orthorhombic Cl3 Cs1 Cu2 (space group Cmcm, No. 63), +1.6% (001) biaxial strain, out-of-plane dimension fixed | DFT (PBEsol) | CBM effective mass 0.41 m_e
ScRh6C2Se2 (space group Pm) | PET-MAD-S 1.6 (machine-learned potential) | lowest optical-branch frequency at the BZ center (negative for an imaginary mode) 50.76 cm⁻¹
Sr2MgGe2O7 (space group P-421m) | DFT (r2SCAN) | a-axis length 8.181 Å | lattice parameter c 5.325 Å | theoretical density 4.256 g/cc | mean distance to the closest neighbouring atom 1.903 Å | shortest O–X distance (X in the first shell) 1.731 Å | distance from oxygen to the furthest atom in its first coordination sphere 1.937 Å
orthorhombic Cl2 O2 W1 (space group Pmc21, No. 26), -3% [100] uniaxial strain | DFT (PBEsol) (remark: doubtful) | CBM effective mass 0.67 m_e
Ti4CrFe2Ir (space group R3m) | DFT (PBEsol) | N(E) within ~0.2 eV of E_F 0.621 states/eV per atom | spin polarization near E_F -26.82 % | largest local magnetic moment (spin contribution) 0.334 μ_B
CrMnB8 (space group P2/m) | DFT (PBE) | volume per atom 7.3 Å³/atom
monoclinic Ge5 Si3 (space group Cm, No. 8), +3% [100] uniaxial strain | HSE06@PBE | calculated E_g (direct) 1.297 eV
α-Ti (space group P63/mmc) | vdW-DF-C09 | N(E) within ~0.2 eV of E_F 1.042 states/eV per atom | average electron speed at the Fermi level 2.810 10⁵ m/s
rutile GeO2 (space group P42/mnm, No. 136), +2% [001] uniaxial strain | HSE06@PBE | calculated energy band gap 3.24 eV [expt.: unstrained GeO2 (rutile, P42/mnm): band gap = 4.68 eV]
4H-SiC (space group P63mc, No. 186), P63mc symmetry prior to optimization | DFT (r2SCAN) | volume per atom 10.3 Å³/atom [expt.: SiC (R3m): volume = 10.36 Å³/atom (diffraction)]
tetragonal Al1 Ti1 (space group P4/nmm, No. 129), +3% [110] uniaxial strain | DFT (PBEsol) | volume per atom 16.2 Å³/atom
Sn1 Te2, sheet | DFT (r2SCAN) (remark: doubtful: the gap is so narrow that the bands may be crossed or inverted) | calculated energy band gap 0.04 eV
monoclinic Mn1 Se1 Te1 (space group P21/c, No. 14), -2.4% [001] uniaxial strain | DFT (PBEsol) (remark: doubtful) | E_strain 6.583 meV per atom
trigonal Ge3 Hf1 O9 Zr2 (space group P-3m1, No. 164) | PW91 | CBM effective mass 0.57 m_e
3C-Ag | TPSS (remark: doubtful: it includes the strain energy of another functional's geometry) | energy with respect to the hexagonal close-packed structure -2.20 meV per atom
Ba3NiNb2O9 (space group P-3m1) | PBE+U | net magnetic moment μ 0.13 Bohr magnetons per atom [expt.: saturation moment per atom = 0.1467 μB (polycrystal, in a saturating field, 1.4 K, high-field DC magnetization)]
normal spinel Zn2SnO4 (space group Fd-3m) | DFT (PBE) | calculated energy band gap 0.43 eV
TaHf3Si3Ge (space group Pm) | rSCAN (remark: doubtful: it includes the strain energy of another functional's geometry) | ΔH_f -0.69 eV atom⁻¹
trigonal Cd2 S1 Se1 (space group P3m1, No. 156) | GW (G0W0 from PBE) | calculated E_g (direct) 1.524 eV
L10 NiFe, -0.5% isotropic strain within the (001) plane | EAM (force field) | volume per atom 11.3 Å³/atom [expt.: unstrained NiFe (P4/mmm): volume = 11.49 Å³/atom (diffraction)]
orthorhombic Ag3 Pd3 Sn2 (space group Pmm2, No. 25) | DFT (PBE) | ΔH_f -0.24 eV atom⁻¹
CaSrMn2O6 (space group P4/mmm) | DFT-LDA (remark: not the ground state; doubtful) | N(E) within ~0.2 eV of E_F 0.399 states/eV per atom | spin polarization near E_F 72.64 %
tetragonal As1 K1 Mn1 (space group P4/nmm, No. 129) | DFT (PBEsol) | theoretical density 4.016 g/cc | mean distance to the closest neighbouring atom 2.758 Å | a-axis length 4.175 Å | lattice parameter c 8.016 Å | average distance from the As site to its 4 nearest neighbors 2.507 Å [expt.: a = 4.391, c = 7.791 Å (neutron powder diffraction)]
tetragonal Ba3 In2 O6 (space group I4/mmm, No. 139), -0.8% isotropic strain within the (100) plane | DFT (PBEsol) | E_strain 0.928 meV per atom | average in-plane stress (tensile positive) -0.986 GPa
Hf3ZrO8 (space group Pm-3m) | r2SCAN+rVV10 | volume per atom 10.7 Å³/atom
tetragonal Al2 F9 Ga1 (space group P4/mmm, No. 123), -1.5% [110] uniaxial strain | DFT (PBEsol) | volume per atom 12.6 Å³/atom
zincochromite (ZnCr2O4), +2.4% (001) biaxial strain, out-of-plane dimension fixed | DFT (r2SCAN) (remark: not the ground state) | calculated energy band gap 2.25 eV
rhombohedral Au3 Ni3 Sn2 (space group R-3m, No. 166) | DFT (PBE) | ΔH_f -0.04 eV atom⁻¹
tetragonal Al5 Co4 Ni1 (space group P4/m, No. 83), -3.6% isotropic strain within the (001) plane | DFT (PBE) | a-axis length 6.187 Å | lattice parameter c 3.030 Å | theoretical density 6.146 g/cc | mean distance to the closest neighbouring atom 2.467 Å | shortest Al–X distance (X in the first shell) 2.462 Å | distance from aluminum to the furthest atom in its first coordination sphere 3.030 Å
Pt3Cd3Sn2 (space group Pm) | PET-OMat-S (machine-learned potential) | volume per atom 20.2 Å³/atom
CoCuGeSi (space group Pmc21), -1.2% uniaxial strain along [010] | optB88-vdW | N(E) within ~0.2 eV of E_F 0.308 states/eV per atom
MgCdZnS3 (space group P3m1) | PET-OMAD-S (machine-learned potential) | G_H 20.98 GPa | polycrystalline Young's modulus (Hill) 56.60 GPa | elastic stiffness constant C11 95.04 GPa | elastic stiffness constant C12 47.56 GPa | elastic stiffness constant C13 41.99 GPa | elastic stiffness constant C33 109.0 GPa